{"compound": "TiAt2", "space_group": "P-3m1, No. 164", "method": "DFT-HSE06", "computed monolayer bandgap Eg [eV]": 2.38}
{"compound": "C16H12K2O6", "space_group": "P21/c", "system": "N on O's site, site 4e at 0.42 0.24 0.42", "method": "DFT-HSE06", "acceptor level (0/-1) above Ev [eV]": 2.73, "acceptor level (0/-1) below Ec [eV]": 1.97}
{"compound": "Bi2EuO4Br", "space_group": "P4/mmm, No. 123", "system": "(102) surface, O-terminated, with O and Bi beneath", "method": "DFT-r2SCAN", "site-projected magnetic moment of the outermost Eu atoms [μB]": 5.98}
{"compound": "BiBO3", "space_group": "P21/c", "system": "Si on B's site", "method": "r²SCAN with HSE06 band edges", "zero-phonon energy for hole capture at a centre of charge 0 [eV]": 3.26, "lattice reorganization energy λ (h⁺ capture, initial q = 0) [eV]": 1.49, "mean energy of the phonons coupled to hole capture by a centre of charge 0 [meV]": 48, "lower limit on the Huang–Rhys factor for hole capture by a center of charge 0": 31.1, "classical energy barrier for hole capture by multiphonon emission at charge 0 [eV]": 0.53, "vertical emission energy for radiative hole capture by the 0 state [eV]": 1.77}
{"compound": "Al4Sb3As", "space_group": "P-43m, No. 215", "system": "Dy on the Al site, in the growth that favours it most", "method": "r²SCAN+rVV10 with HSE06 band edges", "ΔEf(q = +2) with the Fermi energy at the VBM [eV]": 3.08, "ΔEf(q = +1) with the Fermi energy at the VBM [eV]": 2.44, "ΔEf(q = 0) with the Fermi energy at the VBM [eV]": 2.15, "ΔEf(q = -1) with the Fermi energy at the VBM [eV]": 4.09}
{"compound": "Nb3Se2", "space_group": "I4/mmm, No. 139", "method": "r²SCAN+rVV10", "E_exf per unit area [meV Å⁻²]": 29.5, "energy per atom required to isolate a layer from the bulk [meV atom⁻¹]": 68, "Fermi-level DOS of the isolated layer [per eV per atom]": 0.33, "work function of the layer [eV]": 4.05, "monolayer thickness between outermost atomic centers [Å]": 5.56}
{"compound": "PbFCl-type NdSF", "system": "F self-interstitial, in the growth that favours it most", "method": "r²SCAN with HSE06 band edges", "ΔEf(q = +1) with the Fermi energy at the VBM [eV]": 1.16, "ΔEf(q = -1) with the Fermi energy at the VBM [eV]": 4.43}
{"compound": "α-PbO2-type titania", "system": "(110) surface, O-terminated, with Ti beneath, from the bulk band edges", "method": "DFT-r2SCAN", "E_vac − E_VBM [eV]": 7.63, "experiment": "TiO2 (P42/mnm): ionisation energy 8 eV ((110) face)"}